Calculated properties

Pb3W2N6 [I4/mmm] (fixed Ca3W2N6 cell) was studied in SevenNet-l3i5 (machine-learned potential) (remark: without LO-TO splitting), where its highest zone-center phonon equals 698 cm⁻¹.
Within DFT-r2SCAN, AgInTe2 [P-4m2] is found to have a lowest optical phonon at the zone centre (negative if imaginary) of 30.66 cm⁻¹.
CaS2 [I4/mcm] (fixed BaS2 cell) was studied in DFT-HSE06, where its calculated band gap equals 2.1 eV.
Ni2ZrGe2 [I4/mmm] was studied in AM05 (remark: without LO-TO splitting), where its highest zone-center phonon equals 305 cm⁻¹.
Within DFT-PBEsol, NaAgN2O6 [R-3] (remark: doubtful) is found to have an electron effective mass of 2.06 electron masses.
Within DFT-PBEsol, AgMg2AlS4 [I-42m] (remark: doubtful) is found to have a mean lattice thermal conductivity at 300 K of 3.632 W/(m K), a lattice thermal conductivity across the c axis at 300 K of 3.590 W/(m K) and a mean lattice thermal conductivity at 300 K with a single isotope of each element of 3.660 W/(m K).
V3Cr [Immm] was studied in DFT-HSE06, where its calculated band gap equals 0.0 eV.
CoPd8 [I4/mmm] was studied in vdW-DF2, where its volume equals 17 Å³ per atom.
Within HISS, Ti3AuRh2 [P4/mmm] is found to have a magnetic moment of 0.4 μB per atom.
Within PET-OMat-S (machine-learned potential), B5NAs4 [Imm2] (remark: without LO-TO splitting) is found to have a highest zone-center phonon of 894 cm⁻¹.
Within DFT-r2SCAN, SrSeO4 [I41/a] (-1.5% (001) biaxial strain) is found to have a strain normal to the (001) plane of 1.395 %.
BN [P-6m2] (+1.5% axial strain along [0001] at fixed cross-section) was studied in DD-PBE0, where its calculated smallest direct gap equals 6.728 eV. When BN (hexagonal layered, P63/mmc) is measured, the smallest direct gap is 6.36 eV (film, 300 K, photocurrent excitation spectroscopy).
Within PET-MAD-S 1.6 (machine-learned potential), BePb2SnTe4 [P2/m] (remark: without LO-TO splitting) is found to have a highest zone-center phonon of 166 cm⁻¹.
Within rev-vdW-DF2, LuRhF6 [R-3] (remark: doubtful) is found to have a hole mass (harmonic mean over directions) of 4.152 m_e.
CaWO4 [I41/a] was studied in OFR2, where its volume equals 13 Å³ per atom. Experiment gives it a volume of 13.03 Å³/atom (diffraction).
FrRb3Br4 [Cmmm] was studied in DFT-r2SCAN, where its volume equals 44 Å³ per atom.
Ir2InPb [P4/mmm] was studied in DFT-HSE06, where its elastic constant C13 equals 140.9 GPa, its elastic constant C33 equals 258.0 GPa, its elastic constant C44 equals 15.06 GPa, its Poisson's ratio (Hill average) equals 0.405, its longitudinal speed of sound in a polycrystal equals 3.669 km/s and its transverse speed of sound in a polycrystal equals 1.466 km/s.
WTa [Fd-3m] was studied in DFT (LDA), where its volume equals 16 Å³ per atom.
CaHfO3 [Cmcm] was studied in MACE-MPA-0 (machine-learned potential) (remark: without LO-TO splitting), where its highest zone-center phonon equals 733 cm⁻¹.
Within DFT-PBEsol, TiRhPdCu [Pmmm] (fixed ZrRhPdCu cell) is found to have a density of states within about 0.2 eV of the Fermi level of 0.326 states/eV per atom and a mean Fermi velocity of 2.871 10⁵ m/s.
Pd5Ge [C2/m] was studied in HSE03, where its calculated band gap equals 0.0 eV.
BaLaCuO4 [I4mm] was studied in DFT (LDA), where its volume equals 13 Å³ per atom.
Within DFT (LDA), Sn2ZrS3Se3 [P3m1] (pressurized to 2 GPa) is found to have a volume of 22 Å³ per atom.
Cd2SnS4 [I-42m] was studied in DFT-r2SCAN, where its electron effective mass equals 0.25 electron masses.
Within DFT-r2SCAN, Zr2TaRu6In3 [Cmmm] is found to have a calculated band gap of 0.0 eV.
Within DFT (LDA), CuAu-I-type IrMn (+2.25% axial strain along [001] at fixed cross-section) is found to have a magnetic moment of 0.0 μB per atom.
In6P2As3Sb [P3m1] was studied in DFT-PBEsol, where its formation energy equals -0.1 eV per atom.
KN3 [R-3m] was studied in QSGW, where its calculated smallest direct gap equals 8.337 eV.
Pb3FeNb2O9 [P-3m1] (fixed Ba3FeNb2O9 cell) was studied in DFT-r2SCAN (remark: doubtful: a control may not isolate what it is meant to, or may not be quite as described), where its lowest optical phonon at the zone centre (negative if imaginary) equals -403.2 cm⁻¹.
NaLi2TaO4 [C2/m] was studied in DFT (LDA), where its calculated band gap equals 3.0 eV.
Within PBEsol0, GaAl2P2Sb [Imm2] is found to have a calculated smallest direct gap of 2.062 eV.
ordered Mg0.5Zn0.5S [R3m] was studied in DFT-r2SCAN, where its volume equals 21 Å³ per atom.